We ran LDA on Pb4Cd2S3Se3 (C2/m) and found that its calculated direct band gap is 0.790 eV.

We ran LDA on titanium gallium carbide (Ti3GaC) (Pm-3m) and found that its V/N is 13.6 A^3/atom.

We ran TASK on strontium actinium gallium oxide (SrAcGaO4) (I4mm) and found that its calculated direct band gap is 5.217 eV.

We ran r2SCAN on iron copper nitride (FeCuN) (P4/nmm) (P = 8 GPa) and found that its lowest zone-centre optic mode frequency (negative when imaginary) is 85.93 cm⁻¹.

We ran HSE06 on HfPt5Al4 (P4/mmm) and found that its calculated E_gap is 0.00 eV.

We ran HSE06 on wurtzite LiCl and found that its a is 3.905 Å, its c lattice constant is 6.231 Å, its volumetric mass density is 1.711 g/cm3 and its ⟨dNN⟩ is 2.371 Å. As measured, LiCl (P63mc) has a = 3.852, c = 6.118 Å (film, 223 K, powder X-ray diffraction). As measured, LiCl (cubic, Fm-3m) has a density of 2.07 g/cm³ (298 K).

When hafnium tantalum boride (HfTaB4) (Immm) is calculated with HSE06, the calculated E_gap is 0.00 eV.

When Fe4Si3Ge (Im-3m) is calculated with TPSS, the formation energy from the elements is -0.43 eV/atom.

When Hf2ScN (P63/mmc) is calculated with PET-OMat-S (machine-learned potential), the elastic stiffness coefficient c44 is 43.63 GPa, the νH is 0.266, the longitudinal sound velocity vl (polycrystalline) is 4.486 km s⁻¹, the polycrystalline transverse sound velocity is 2.534 km s⁻¹ and the Debye temperature from elastic constants is 321.4 K.

We ran WC on RaInO6I (P312) and found that its calculated direct band gap is 2.279 eV.

When the Ba-Au-Sn compound Ba2Au2Sn (Immm) is calculated with mBEEF, the density of states N(E) averaged over approximately EF ± 0.2 eV is 0.287 states/eV per atom.

When the W-Al compound WAl (P4/mmm) is calculated with AM05, the density of states N(E) averaged over approximately EF ± 0.2 eV is 0.550 states/eV per atom and the Fermi velocity averaged over the Fermi surface is 7.691 10⁵ m/s.

When the Ta-Au compound TaAu (Cmme) is calculated with mBEEF, the density of states N(E) averaged over approximately EF ± 0.2 eV is 0.646 states/eV per atom and the Fermi velocity averaged over the Fermi surface is 5.090 10⁵ m/s.

When Zn3CdS2Se2 (Cm) is calculated with HSE06, the V/N is 22.9 A^3/atom.

When Ag2GaBSSe3 (P1) (+2% biaxial strain in the (001) plane, other dimensions held) is calculated with HSE06, the calculated direct band gap is 2.007 eV.

When Cu2B2SSe3 (C2) is calculated with r2SCAN, the average distance d_avg from Se to the 2 nearest atoms is 2.090 Å.

We ran PET-MAD-S 1.6 (machine-learned potential) on ordered MoGe0.2Si0.8 (P4/mmm) and found that its Hill shear modulus is 65.80 GPa, its Hill-averaged Young's modulus is 177.9 GPa, its elastic stiffness coefficient c11 is 253.6 GPa, its elastic stiffness coefficient c12 is 144.9 GPa, its elastic stiffness coefficient c13 is 194.8 GPa and its elastic stiffness coefficient c33 is 237.0 GPa.

When In2BBi3 (Cm) is calculated with PBEsol, the formation energy from the elements is 0.39 eV/atom.

We ran HSE06 on the Pt-Fe compound PtFe2 (Fm-3m) and found that its lowest zone-centre optic mode frequency (negative when imaginary) is 191.2 cm⁻¹.

When the Re-Rh compound ReRh2 (Immm) is calculated with r²SCAN-L, the density of states N(E) averaged over approximately EF ± 0.2 eV is 0.922 states/eV per atom and the Fermi velocity averaged over the Fermi surface is 4.435 10⁵ m/s.

When Ba4PoTe3 (Pm-3m) is calculated with HSE12, the calculated E_gap is 2.48 eV.

When silver zinc aluminum silicide (Ag2Zn4AlSi) (P-6m2) is calculated with r²SCAN+SOC, the formation energy from the elements is 0.23 eV/atom.

We ran HSE06 on the Au-Cu compound AuCu2 (C2/m) and found that its density of states N(E) averaged over approximately EF ± 0.4 eV is 0.222 states/eV per atom.

When barium cadmium arsenide (Ba2CdAs2) (Cmc21) is calculated with r²SCAN+SOC, the formation energy from the elements is -1.17 eV/atom.